formula & symmetry & case & theory & calculated band gap [eV] & experimental value \\
\hline
cubic aluminum phosphide (110) surface & - & 7.8 Å film & PBE+D3 & 1.45 & bulk AlP (zincblende, F-43m): band gap 2.45 eV (298 K, indirect) \\
bismuth telluroiodide & P3m1 & two-dimensional crystal, 1 layer & r²SCAN+SOC & 0.99 & bulk BiTeI (trigonal polar layered, P3m1): band gap 0.36 eV (optical spectroscopy) \\
BiSbSe$_3$ & - & two-dimensional crystal & GLLB-SC & 1.26 & - \\
boron phosphide & P6$_3$/mmc & two-dimensional crystal, 3 layers & rSCAN & 0.30 & bulk BP (adamantine, F-43m): band gap 2.0 eV (300 K) \\
chalcopyrite copper gallium diselenide (110) surface & - & 8.0 Å film & DFT-PBE & 1.00 & bulk CuGaSe2 (chalcopyrite, I-42d): band gap 1.67 eV \\
nickel arsenide & - & (11-20)-oriented film, about 7 Å thick & revPBE & 0.00 & - \\
InS & R3m & sheet, 1 layer & HSE06@PBE & 2.64 & bulk InS (orthorhombic, Pnnm): band gap 1.9 eV \\
lead chloride (110) surface & Fm-3m & 7.3 Å film & DFT-PBEsol & 3.00 & bulk PbCl2 (orthorhombic, Pnma): band gap 4.86 eV (5 K, from n=1 and n=2 excitons, assumed hydrogenic, exciton series) \\
AgAl$_2$CuS$_4$ & I-4 & - & rSCAN & 2.02 & - \\
GaInO$_3$ & R32 & - & DFT-HSE06 & 3.29 & GaInO3 (β-Ga2O3 type, C2/m): band gap 3.3 eV (approximate) \\
BaPt$_5$ & P6/mmm & - & rSCAN & 0.00 & - \\
ordered Sn$_{0.5}$Ge$_{0.5}$O$_2$ (100) surface & Cmmm & 6.5 Å film & PBE0@PBE & 3.25 & - \\
MgN$_2$Ta (110) surface & P4/mmm & 6.5 Å film & DFT-PBEsol & 0.00 & - \\
Cl$_2$I$_2$Tl$_2$Zn & P2$_1$ & - & PBE0 & 4.98 & - \\
S$_5$SeTiZr & Pm & two-dimensional crystal, 2 layers & DFT-r2SCAN & 0.51 & - \\
indium monotelluride-I (100) surface & - & 4.3 Å film & DFT-PBE & 0.62 & bulk InTe (tetragonal TlSe-type, I4/mcm): band gap 0.4 eV (77 K, scanning tunnelling spectroscopy) \\